First-principles data

formula  space group  system  measured  functional  result
NiMnO(PO4)  C2/c  -  -  r2SCAN+U  volumetric mass density 4.31 g/cm³
Na2MnSiSe4  I-4  -  -  r2SCAN meta-GGA  calculated E_gap 2.2 eV
CsZn4As3  P4/mmm  -  -  r2SCAN meta-GGA  shear modulus 24 GPa; elastic modulus (E) 59 GPa
PdRh2TiTe6  P-31c  no spin  -  r2SCAN meta-GGA  V/N 24 Å³/atom
Ta5PtB2  I4/mcm  -  -  GGA-PBE  calculated E_gap 0.0 eV
MAB phase manganese aluminum boride  Cmmm  -  -  r2SCAN with spin-orbit coupling in second variation  r2SCAN m_orb at the site with the largest local moment 0.005 Bohr magnetons
KAsF6  R-3  -  -  r2SCAN+rVV10  shear modulus 15 GPa; elastic modulus (E) 37 GPa
RuBe2  P-62m  -  -  GGA-PBE  volumetric mass density 6.19 g/cm³; ΔE vs. competing phases 340 meV per atom; energy of cohesion 4.72 eV per atom; density of states at the Fermi energy 0.53 per eV per atom
EuBeSiO4  P63  -  -  r2SCAN meta-GGA  volumetric mass density 5.02 g/cm³; ΔE vs. competing phases 11 meV per atom; energy of cohesion 6.28 eV per atom
ordered CdTe0.6Se0.4  R3m  -  -  HSE06 hybrid DFT  calculated lowest direct bandgap 1.05 eV
CsCaBr2Cl  I4/mmm  -  -  r2SCAN+rVV10  net spin moment 0.0 μ_B/atom
Sc2MgGe2  P4/mbm  -  -  the RPA on formation and cohesion (on PBEsol's orbitals)  RPA formation energy -0.74 eV per atom; cohesive energy E_coh from ACFDT-RPA 3.92 eV per atom
AgMnF6  P-1  -  -  GGA-PBE  net spin moment 0.2 μ_B/atom
Hf3Mo2Ir3  P63/mcm  -  -  GGA-PBE  volumetric mass density 15.29 g/cm³; ΔE vs. competing phases 126 meV per atom; energy of cohesion 7.32 eV per atom; density of states at the Fermi energy 0.62 per eV per atom
La2CCl2  P-3m1  no spin  -  GGA-PBE  enthalpy of formation -1.4 eV per atom
Cs4AuSbCl10  P4/mmm  -  -  r2SCAN+rVV10  volumetric mass density 3.77 g/cm³; ΔE vs. competing phases 18 meV per atom; energy of cohesion 3.07 eV per atom
YbNi4Au  F-43m  -  -  the Hubbard-I limit (on PBEsol, with multiplets scaled to measurement)  f-ion valence in the Hubbard-I approximation 3; energy to transfer an electron from the valence band to the f shell (Hubbard-I) 1.4 eV
Ac2Cu2O5  Pmmm  -  -  HSE06 hybrid DFT  calculated lowest direct bandgap 3.17 eV; volumetric mass density 8.97 g/cm³
MnBe4P  F-43m  -  -  r2SCAN meta-GGA  shear modulus 151 GPa; elastic modulus (E) 340 GPa
CrOs  Pm-3m  -  -  r2SCAN meta-GGA  V/N 13 Å³/atom
LiNiFeF6  Cm  -  -  GGA-PBE  enthalpy of formation -2.2 eV per atom
chromium vanadate (CrVO4)  Pna21  -  CrVO4 (Cmcm): volume = 11.38 Å³/atom (diffraction)  r2SCAN+U  V/N 10 Å³/atom
W2NiIr4Ga  I4/mmm  -  -  r2SCAN meta-GGA  V/N 14 Å³/atom
FeOF  Pmn21  -  -  GGA-PBEsol  enthalpy of formation -1.7 eV per atom
ordered Mg0.5Zn0.5Mn  F-43m  -  -  r2SCAN meta-GGA  V/N 15 Å³/atom
Cs2KLaAs2  Ibam  -  -  HSE06 hybrid DFT  calculated lowest direct bandgap 1.74 eV
LiNiSbO4  Imma  -  -  r2SCAN meta-GGA  V/N 11 Å³/atom
CuNi2O3  C2/m  -  -  r2SCAN meta-GGA  enthalpy of formation -1.0 eV per atom
vacancy-ordered double perovskite Rb2PbCl6  Fm-3m  -  volume = 29.46 Å³/atom (diffraction)  GGA-PBE  V/N 33 Å³/atom
half-Heusler NaMgP  -  -  -  r2SCAN meta-GGA  enthalpy of formation -0.7 eV per atom
Yb2B3  Cmcm  non-spin-polarized  -  r2SCAN meta-GGA  shear modulus 67 GPa; elastic modulus (E) 155 GPa
NiTeO4  P-421m  -  -  r2SCAN+U  highest magnetic moment on any atom 1.70 Bohr magnetons; saturation magnetisation μ_0M_s 0.00 T; FM stabilisation energy against the most favourable competing order -17 meV per magnetic atom